{"formula": "TiTaNbC3", "sg": "P4mm", "xc": "DFT (r2SCAN)", "mean density of states in a window of roughly ±0.4 eV centred on EF [states/eV per atom]": 0.302}
{"formula": "CdMgSSe4Zn3", "sg": "Cm, #8", "xc": "DFT (r2SCAN)", "calculated energy gap [eV]": 2.00}
{"formula": "Au2Si2Y", "sg": "I4/mmm, #139", "xc": "GAM", "remark": "without LO-TO splitting", "highest-frequency Γ mode without LO–TO splitting [cm⁻¹]": 519}
{"formula": "AlCuNiW", "sg": "F-43m, #216", "xc": "DFT-LDA", "calculated energy gap [eV]": 0.00}
{"formula": "Sn3S5Se", "sg": "Cm", "xc": "r²SCAN+rVV10", "remark": "doubtful: it includes the strain energy of another functional's geometry", "ΔHf [eV per atom]": -0.57}
{"formula": "CdSSe2Zn2", "sg": "Cc, #9", "xc": "DFT (PBEsol)", "direction-averaged hole mass mh (harmonic mean) [m_e]": 0.257, "isotropic shear modulus μ (Hill approximation) [GPa]": 24.66, "polycrystalline Young's modulus (Hill) [GPa]": 65.57, "frequency of the highest optical mode at Γ in the computed cell [cm⁻¹]": 307.4, "mixing energy relative to CdZn2Se3 and CdZn2S3 in the Cc structure [meV per atom]": 1.374, "polycrystalline Poisson's ratio ν (Hill average)": 0.329}
{"formula": "Sc3Al2N5", "sg": "R-3m", "case": "+2% biaxial strain in the (0001) plane", "xc": "hybrid DFT (HSE06)", "remark": "without LO-TO splitting", "highest-frequency Γ mode without LO–TO splitting [cm⁻¹]": 748}
{"formula": "Ag2CsF3", "sg": "Immm, #71", "xc": "DFT (r2SCAN)", "lowest zone-center optical phonon frequency (negative if imaginary) [cm⁻¹]": 42.58}
{"formula": "CuNi4Sc", "sg": "F-43m, #216", "xc": "RPA@r²SCAN", "ΔHf [eV per atom]": -0.30}
{"formula": "Co4Rh", "sg": "I4/m, #87", "case": "(001)-plane biaxial strain: +1%", "xc": "SevenNet-l3i5 (machine-learned potential)", "energy relative to the unstrained structure [meV per atom]": 0.842, "mean in-plane stress (negative in compression) [GPa]": 1.101}
{"formula": "Ga2GeRb2Si", "sg": "P-6m2, #187", "case": "+3% biaxial strain parallel to (0001), zero out-of-plane strain", "xc": "B1WC", "calculated energy gap [eV]": 0.50}
{"formula": "CdMgSSe", "sg": "Pmm2, #25", "xc": "HSE03", "remark": "without LO-TO splitting", "highest-frequency Γ mode without LO–TO splitting [cm⁻¹]": 274}
{"formula": "Al3As2InP2", "sg": "Amm2, #38", "xc": "DFT-LDA", "volume [Å^3/atom]": 22.3}
{"formula": "Ag4ScY", "sg": "Cmmm, #65", "xc": "PET-OMat-S (machine-learned potential)", "remark": "without LO-TO splitting", "highest-frequency Γ mode without LO–TO splitting [cm⁻¹]": 197}
{"formula": "Al2CF2", "sg": "P-3m1, #164", "xc": "PET-MAD-S 1.6 (machine-learned potential)", "remark": "doubtful: the cell is unstable against strain in DFT", "B0 [GPa]": 69}
{"formula": "NiAs-type BiRh", "sg": "P63/mmc, #194", "xc": "DFT (PBEsol)", "calculated energy gap [eV]": 0.00, "experimental value": "band gap 0 eV (B8_1, a metal, no gap)"}
{"formula": "beta-V2O5", "sg": "P21/m", "case": "+1.2% biaxial strain in the (001) plane", "xc": "HSE06+D3(BJ)", "calculated smallest direct gap [eV]": 3.347, "energy relative to the unstrained structure [meV per atom]": 2.449, "mean in-plane stress (negative in compression) [GPa]": 2.864, "experimental value": "unstrained V2O5 (Pmmn): smallest direct gap 2.3 eV (powder, diffuse reflectance)"}
{"formula": "α-cristobalite O2Si", "sg": "P41212, #92", "xc": "r²SCANh", "calculated smallest direct gap [eV]": 7.132, "experimental value": "O2Si (P42/mnm): optical gap 8.75 eV (single crystal, 290 K, optical absorption threshold)"}
{"formula": "ZrNb2Al", "sg": "P4/mmm", "xc": "r²SCAN+SOC", "ΔHf [eV per atom]": -0.12}
{"formula": "Sc2Ge2S7", "sg": "C2/m", "xc": "DFT (PBEsol)", "ΔHf [eV per atom]": -0.91}
{"formula": "H6PdPt", "sg": "R-3, #148", "xc": "hybrid DFT (HSE06)", "mean density of states in a window of roughly ±0.2 eV centred on EF [states/eV per atom]": 0.107}
{"formula": "Cl2FrI", "sg": "R-3m, #166", "xc": "DFT (r2SCAN)", "volume [Å^3/atom]": 37.6}
{"formula": "Li3NbSeTe3", "sg": "R3m", "xc": "hybrid DFT (HSE06)", "calculated energy gap [eV]": 0.93}
{"formula": "base-centered orthorhombic (BCO) NiTi", "xc": "HSEsol", "volume [Å^3/atom]": 13.1, "experimental value": "NiTi (P21/m): volume 13.70 Å³/atom (diffraction)"}
{"formula": "Ge2S3Se", "sg": "Pm, #6", "xc": "rVV10", "volume [Å^3/atom]": 21.3}
{"formula": "Sc2GaAlN4", "sg": "P3m1", "xc": "LDA+SOC", "electron effective mass m* [m_e]": 0.31}
{"formula": "BaNbP2O8", "sg": "C2/m", "xc": "DFT-LDA", "remark": "doubtful: it includes the strain energy of another functional's geometry", "ΔHf [eV per atom]": -2.92}
{"formula": "CaRh4Sn4Sr", "sg": "Cmmm, #65", "xc": "rev-vdW-DF2", "volume [Å^3/atom]": 23.0}
{"formula": "SnYZr", "sg": "P4/nmm, #129", "xc": "SevenNet-0 (machine-learned potential)", "ΔHf [eV per atom]": -0.64}
{"formula": "InAlPSb", "sg": "Pmm2", "case": "at 3 GPa", "xc": "DFT (r2SCAN)", "length of lattice vector a [Å]": 4.151, "cell length b [Å]": 4.225, "length of lattice vector c [Å]": 5.948, "ρ [g/cm^3]": 4.688, "avg. NN distance rNN [Å]": 2.491, "minimum distance from Sb to its nearest neighbors [Å]": 2.603}
{"formula": "KO", "sg": "P63/mmc, #194", "xc": "DFT (PBEsol)", "ΔHf [eV per atom]": -1.05, "experimental value": "K2O2 (Cmce): formation enthalpy -494.1 kJ/mol, or -1.28 eV/atom (298.15 K)"}
{"formula": "FeNiP", "sg": "P-62m, #189", "case": "applied [11-20]–[0001] shear of +1.8%", "xc": "vdW-DF-C09", "mean density of states in a window of roughly ±0.2 eV centred on EF [states/eV per atom]": 0.710, "electron spin polarization in an energy window around EF [%]": -65.37, "highest spin moment of any atom [μB]": 1.444}